Calculated properties

MgCdNF (#156), +3% isotropic strain within the (0001) plane by DFT-PBEsol (remark: without LO-TO splitting) => top zone-centre optical mode 547 cm-1
ordered Ge0.375Si0.625 (#38), (001) biaxial strain, ε_∥ = +4.5%, ε_⊥ = 0 by GFN1-xTB (tight binding) (remark: without LO-TO splitting) => top zone-centre optical mode 347 cm-1
PtCuTi (F-43m) by MACE-MPA-0 (machine-learned potential) (remark: without LO-TO splitting) => top zone-centre optical mode 224 cm-1
tantalum vanadium nitride Ta2VN3 (#155) by DFT (LDA) (remark: without LO-TO splitting) => top zone-centre optical mode 655 cm-1
Al2CS (#160), +1% [11-20] uniaxial strain by DFT-PBE (remark: without LO-TO splitting) => top zone-centre optical mode 717 cm-1
Hg5S3Te2 (R3m) by PET-OMat-S (machine-learned potential) (remark: without LO-TO splitting) => top zone-centre optical mode 251 cm-1
zinc-blende ZnO, +1% isotropic strain within the (111) plane by RPBE (remark: without LO-TO splitting) => top zone-centre optical mode 336 cm-1 [observed: unstrained ZnO (P63mc): highest zone-centre phonon = 551.7 cm⁻¹ (single crystal, 10 K, inelastic neutron scattering)]
Ga5AlAs3Sb3 (#156) by MACE-MPA-0 (machine-learned potential) (remark: without LO-TO splitting) => top zone-centre optical mode 298 cm-1